First-principles data

ZrN [P63/mmc], -1.5% biaxial strain in the (11-20) plane, other dimensions held; r²SCAN; average nearest-neighbour interatomic distance 2.259 Å; smallest first-neighbour distance of zirconium 2.259 Å; longest Zr–neighbour distance in the first coordination sphere 2.278 Å
ordered GeS$_{0.5}$Te$_{0.5}$ [P4/mmm, no. 123]; CHGNet 0.3.0 (machine-learned potential) (remark: without LO-TO splitting); highest phonon wavenumber at q = 0 (without LO–TO splitting) 66 1/cm
alpha-NaOH [Cmcm, no. 63]; GGA-PBE; average volume per atom 11.4 Å³ per atom; vs experimental value: NaOH (P21/m): volume = 10.98 Å³/atom (diffraction)
Cd$_5$Zn$_2$SSe$_6$ [R3m, no. 160], (10-10) plane strained biaxially by +4.5%, remaining dimensions unchanged; Stillinger-Weber (force field); strain energy 42.41 meV per atom; avg. in-plane stress (+ = tension) 5.484 GPa
Ca$_3$RhFeO$_6$ [R-3c, no. 167]; PBE+U; lattice parameter a 9.222 Å; unit cell dimension c 10.89 Å; vs experimental value: a = 9.188, c = 10.775 Å (K4CdCl6 type)
CuLi2Sb [Fm-3m], on the lattice of NaLi2Sb; GGA-PBEsol; calculated band gap 0.00 eV
CoNiO$_2$ [P2/m, no. 10], biaxial ε$_∥$ = -1%, (010) plane; GGA-PBE; average volume per atom 9.3 Å³ per atom
ordered Hg$_{0.5}$Zn$_{0.5}$Se$_{0.5}$Te$_{0.5}$ [R3m, no. 160]; Stillinger-Weber (force field); average volume per atom 28.2 Å³ per atom